{"compound": "WNb3C2N2", "space_group": "Pm", "method": "MACE-MPA-0 (machine-learned potential)", "bulk modulus [GPa]": 337}
{"compound": "PtCuAl", "space_group": "P3m1", "method": "PET-OMat-S (machine-learned potential)", "bulk modulus [GPa]": 144}
{"compound": "InAl5As6", "space_group": "Pmm2", "method": "PET-MAD-S 1.6 (machine-learned potential)", "bulk modulus [GPa]": 65}
{"compound": "TiSiO4", "space_group": "Cmmm", "method": "RPBE+U", "bulk modulus [GPa]": 220}
{"compound": "MnFeP2", "space_group": "Cm", "method": "PET-OMat-S (machine-learned potential)", "bulk modulus [GPa]": 160}
{"compound": "TiTa2NbC4", "space_group": "R3m", "method": "PET-MAD-S 1.6 (machine-learned potential)", "bulk modulus [GPa]": 242}
{"compound": "cubic LaAlO3", "space_group": "Pm-3m", "experiment": "LaAlO3 (R-3c): bulk modulus = 195.8 GPa (average of Carpenter et al.'s measured elastic constants)", "method": "LDA", "bulk modulus [GPa]": 218}
{"compound": "face-centered cubic Pd", "experiment": "bulk modulus = 193.06 GPa (cubic, 298 K)", "method": "GFN1-xTB (tight binding)", "bulk modulus [GPa]": 150}
{"compound": "W3AlC2", "space_group": "P63/mmc", "method": "PET-MAD-S 1.6 (machine-learned potential)", "bulk modulus [GPa]": 244}
{"compound": "S3MoO12", "space_group": "R-3", "method": "PET-OMAD-S (machine-learned potential)", "bulk modulus [GPa]": 86}
{"compound": "CsAu4Se3", "space_group": "P4/mmm", "method": "PET-OMAD-S (machine-learned potential)", "bulk modulus [GPa]": 42}
{"compound": "PdTiSi2", "space_group": "Pmn21", "method": "MACE-MPA-0 (machine-learned potential)", "bulk modulus [GPa]": 118}
{"compound": "ZnGeN2", "space_group": "R-3m", "method": "PBE+D3", "bulk modulus [GPa]": 199}
{"compound": "CuAu-I ordered InGaAs2", "space_group": "P-4m2", "method": "PBE", "bulk modulus [GPa]": 54}
{"compound": "Nb3AsP2", "space_group": "Cm", "system": "Cm order with 25% unlike pairs", "method": "PET-MAD-S 1.6 (machine-learned potential)", "bulk modulus [GPa]": 165}
{"compound": "YGaN2", "space_group": "P-4m2", "method": "PBE", "bulk modulus [GPa]": 125}
{"compound": "Ir2Ni2SiGe3", "space_group": "Pm", "method": "PET-OMat-S (machine-learned potential)", "bulk modulus [GPa]": 159}
{"compound": "MgCdZn2Te4", "space_group": "P-4m2", "method": "MACE-MPA-0 (machine-learned potential)", "bulk modulus [GPa]": 39}
{"compound": "Ge3Si3N8", "space_group": "R3", "method": "SevenNet-l3i5 (machine-learned potential)", "bulk modulus [GPa]": 212}
{"compound": "CsLi2Cl3", "space_group": "Cmcm", "method": "PET-MAD-S 1.6 (machine-learned potential)", "bulk modulus [GPa]": 12}
{"compound": "V7Fe6", "space_group": "R-3m", "method": "PET-OMat-S (machine-learned potential)", "bulk modulus [GPa]": 167}
{"compound": "cubic KMnF3", "experiment": "bulk modulus = 64.89 GPa (cubic perovskite, 298 K, adiabatic, from single-crystal elastic constants, ultrasonic pulse)", "method": "r2SCAN", "bulk modulus [GPa]": 73}
{"compound": "ZrPtGe2", "space_group": "Pmc21", "method": "PET-OMat-S (machine-learned potential)", "bulk modulus [GPa]": 118}
{"compound": "ScCu2InO4", "space_group": "C2/m", "method": "PBEsol", "bulk modulus [GPa]": 139}